| Crystal | Space group | Case | Functional | Mean atomic volume [Å³ per atom] | experimental value |
|---|---|---|---|---|---|
| O1-CoO2 | P-3m1 | - | r²SCAN+U+rVV10 | 9.8 | CoO2 (Cm): volume 10.12 Å³/atom (diffraction) |
| orthorhombic MnF4 (manganese fluoride) | Cmce | - | r²SCAN+rVV10 | 11.1 | - |
| Rb2NaYCl6 | Fm-3m | - | r²SCAN+rVV10 | 29.3 | - |
| monoclinic Fe3CoAs4 (iron cobalt arsenide) | P2_1/m | - | DFT-r2SCAN | 13.7 | - |
| IrZn | Pm-3m | - | DFT-r2SCAN | 13.5 | - |
| orthorhombic Hf-Zr-Pd compound HfZrPd | Fmmm | - | DFT-PBE | 20.1 | - |
| hexagonal ScTa2N3 (scandium tantalum nitride) | P6_3/mmc | - | DFT-r2SCAN | 10.7 | - |
| orthorhombic La-Mg-Ga compound LaMgGa | Imma | NSP calculation | DFT-r2SCAN | 24.0 | LaMgGa (P-62m): volume 25.56 Å³/atom (diffraction) |
| orthorhombic Li3AlTiO5 (lithium aluminum titanium oxide) | Pna2_1 | - | DFT-r2SCAN | 10.6 | - |
| monoclinic Pd3S4Cl2 | C2/m | - | DFT-r2SCAN | 21.8 | - |
| triclinic HfBaSiO5 | P-1 | - | DFT-r2SCAN | 13.6 | - |
| BaCuBSe3 | Pmn21 | - | DFT-r2SCAN | 27.5 | - |